Simulation summary

monoclinic Ga2S3 by r2SCAN+D4 -> calculated smallest direct gap 2.329 eV [experiment: band gap = 3.05 eV (monoclinic, single crystal, 300 K, thermoreflectance)]
Ba2CaB2S6 (C2/m, No. 12) by DFT-HSE06 -> calculated electronic band gap 3.14 eV